Calculated properties

crystal, measured, functional, remark, highest-frequency Γ mode without LO–TO splitting [cm-1]
trigonal Te, "highest zone-centre phonon = 142 cm⁻¹ (crystalline tellurium, Raman scattering)", DFT (PBE), without LO-TO splitting, 130